Simulation summary

Measurements on Sr3NBi (Pm-3m) find an optical gap of 0.89 eV (at an unstated temperature, by diffuse reflectance, on a powder). When arsenic incorporated on the nitrogen sublattice (As_{N}) in cubic antiperovskite Sr3NBi (1 of 7 replaced) is calculated with r2SCAN+rVV10, the calculated max. energy gap near E_F is 0.561 eV and the calculated occupied-unoccupied gap is 0.561 eV.

In the lab, undoped CuCNS (beta, hexagonal (rhombohedral), R3m) shows a band gap of 3.6 eV (powder, UV-visible absorption). We ran HSE06 on indium incorporated on the copper sublattice (In_{Cu}) in 3R-CuCNS (1 of 8 replaced) and found that its calculated max. energy gap near E_F is 3.447 eV and its calculated occupied-unoccupied gap is 3.447 eV.